r²SCAN gives Ga3Sc (Pmmn) a volume per atom of 17.3 Å^3/atom. Experimentally, Ga3Sc (Pm-3m) has a volume of 17.17 Å³/atom (diffraction). r2SCAN+rVV10 gives PtIBr (Cm) a volume per atom of 30.1 Å^3/atom. r2SCAN+rVV10 predicts that K2Si5S11 (P1) has a volume per atom of 24.6 Å^3/atom. vdW-DF-cx predicts that SnRhTlBr6 (R3) has a volume per atom of 28.5 Å^3/atom.